Experimentally, LaB6 (Pm-3m) has a Debye temperature of 438 K (calorimetric).
Q: What does SevenNet-l3i5 (machine-learned potential) give for lanthanum hexaboride [Pm-3m, cubic]?
A: The longitudinal wave velocity of the polycrystalline aggregate is 7.836 km s⁻¹, the polycrystalline shear wave velocity is 4.237 km s⁻¹ and the Debye temperature derived from elastic moduli is 648.1 K.

Q: What does PET-OMat-S (machine-learned potential) give for intermetallic TaIr₃ [Pm-3m, cubic] (on the lattice of ZrIr3)?
A: The longitudinal wave velocity of the polycrystalline aggregate is 5.004 km s⁻¹, the polycrystalline shear wave velocity is 2.979 km s⁻¹ and the Debye temperature derived from elastic moduli is 391.8 K.

Q: What does DFT-PBE give for yttrium nitride [Fm-3m, cubic] (on the lattice of ScN)?
A: The longitudinal wave velocity of the polycrystalline aggregate is 9.348 km s⁻¹, the polycrystalline shear wave velocity is 5.036 km s⁻¹ and the Debye temperature derived from elastic moduli is 740.9 K.

In experiments on Fe (Im-3m), the longitudinal speed of sound is 5.96 km/s (298 K, Armco iron). In experiments on Fe (cubic), the transverse speed of sound is 3.23 km/s (0 K). In experiments on Fe (phase not stated), the Debye temperature is 470 K (mostly from low-temperature calorimetry).
Q: What does PET-OMat-S (machine-learned potential) give for iron [Fm-3m, cubic]?
A: The longitudinal wave velocity of the polycrystalline aggregate is 5.182 km s⁻¹, the polycrystalline shear wave velocity is 3.334 km s⁻¹ and the Debye temperature derived from elastic moduli is 500.4 K.

Task: estimate the PET-OMAD-S (machine-learned potential) result for intermetallic La₃Sn [Pm-3m, cubic].
Answer: longitudinal wave velocity of the polycrystalline aggregate 3.181 km s⁻¹, polycrystalline shear wave velocity 1.676 km s⁻¹ and Debye temperature derived from elastic moduli 179.2 K

Task: estimate the MACE-MPA-0 (machine-learned potential) result for SnPb3Te4 [Pm-3m].
Answer: longitudinal wave velocity of the polycrystalline aggregate 2.969 km s⁻¹, polycrystalline shear wave velocity 1.659 km s⁻¹ and Debye temperature derived from elastic moduli 168.5 K

Task: estimate the DFT-r2SCAN result for ordered In₀.₇₅Ga₀.₂₅N [Pm-3m, cubic].
Answer: longitudinal wave velocity of the polycrystalline aggregate 6.503 km s⁻¹, polycrystalline shear wave velocity 3.713 km s⁻¹ and Debye temperature derived from elastic moduli 536.8 K

In experiments on W (Im-3m), the longitudinal speed of sound is 5.22 km/s (ultrasonic), the transverse speed of sound is 2870 m/s (bcc) and the Debye temperature is 400 K (compiled low-temperature limit).
Q: What does GFN1-xTB (tight binding) give for bcc tungsten?
A: The longitudinal wave velocity of the polycrystalline aggregate is 5.096 km s⁻¹, the polycrystalline shear wave velocity is 2.749 km s⁻¹ and the Debye temperature derived from elastic moduli is 354.7 K.

Q: What does PET-OMAD-S (machine-learned potential) give for B2 ScRu [Pm-3m]?
A: The longitudinal wave velocity of the polycrystalline aggregate is 5.190 km s⁻¹, the polycrystalline shear wave velocity is 2.525 km s⁻¹ and the Debye temperature derived from elastic moduli is 336.3 K.

Experimentally, Nb0.5Ta0.5 (alloy, Im-3m) has a Debye temperature of 239 K (calorimetric, T³ term of normal-state heat capacity).
Q: What does PET-OMat-S (machine-learned potential) give for ordered Nb₀.₅Ta₀.₅ [Pm-3m, cubic]?
A: The longitudinal wave velocity of the polycrystalline aggregate is 4.021 km s⁻¹, the polycrystalline shear wave velocity is 1.209 km s⁻¹ and the Debye temperature derived from elastic moduli is 155.7 K.

Task: estimate the MACE-MPA-0 (machine-learned potential) result for CsCl-type rhodium aluminide.
Answer: longitudinal wave velocity of the polycrystalline aggregate 6.547 km s⁻¹, polycrystalline shear wave velocity 3.606 km s⁻¹ and Debye temperature derived from elastic moduli 502.4 K

In the lab, HgSe (F-43m) shows a Debye temperature of 151 K (from elastic constants, 10 MHz pulse-echo elastic constants).
Task: estimate the DFT-PBE result for zinc-blende mercury selenide [F-43m, cubic].
Answer: longitudinal wave velocity of the polycrystalline aggregate 2.855 km s⁻¹, polycrystalline shear wave velocity 1.352 km s⁻¹ and Debye temperature derived from elastic moduli 144.5 K